DFT results

Cd2SeS in Pmn2_1, under biaxial strain of +1.5% in the (001) plane, other dimensions fixed; HSE06@PBE; computed VBM–CBM gap: 1.4 eV
MgZn3O4 in P3m1; HSE06@PBE; computed smallest direct gap: 2.817 eV; vs expt.: Mg0.25Zn0.75O (alloy, wurtzite, P63mc): band gap = 3.8 eV (film, 300 K, optical absorption)
Ba2LaCu3O7 in Pmmm, +1% biaxial strain in the (001) plane; r²SCAN; cell volume per atom: 14 A^3/atom
Pd3Au2CoSn2 in Pmm2; SevenNet-0 (machine-learned potential) (remark: not the ground state; without LO-TO splitting); highest Γ-point phonon frequency: 154 cm-1
In2Ga5As7 in Cm, ordering with Cm symmetry, 48% of pairs unlike; PET-MAD-S 1.6 (machine-learned potential); bulk modulus B: 60 GPa
In2AsSb in P4/mmm; GGA-PBEsol; cell volume per atom: 25 A^3/atom
WMoS2Se2 in P-6m2, under biaxial strain of +1% in the (0001) plane, other dimensions fixed; PBE+D3(BJ) (remark: doubtful); static εr: 13
lanthanum orthotantalate (LaTaO4) in P-4m2; GGA-PBE; computed VBM–CBM gap: 2.0 eV